Simulation summary

Sn₂GeAl₅ (P3m1); PBEsol; volume: 22.1 A^3/atom
rock-salt PbTe, +0.5% biaxial strain parallel to (001); PET-OMat-S (machine-learned potential); volume: 35.8 A^3/atom; vs experiment: unstrained PbTe (Fm-3m): volume 33.61 Å³/atom (298 K, diffraction)
Pd₃P (Pnma); PET-OMAD-S (machine-learned potential); volume: 14.2 A^3/atom; vs experiment: volume 14.35 Å³/atom (diffraction)
ZnMg₂O₃ (P-3m1); PBE; volume: 9.8 A^3/atom
ordered HfSn₀.₅Ge₀.₅O₄ (Immm); r²SCAN+rVV10; volume: 11.5 A^3/atom
rutile-type CaBr₂, +1% strain applied along the [110] axis; PBE; volume: 34.8 A^3/atom; vs experiment: unstrained CaBr2 (Pnnm): volume 32.74 Å³/atom (diffraction)
ordered Al₂S₁.₅Se₁.₅ (P2/m); vdW-DF; volume: 22.1 A^3/atom
InBN₂ (P3m1); MS2; volume: 10.3 A^3/atom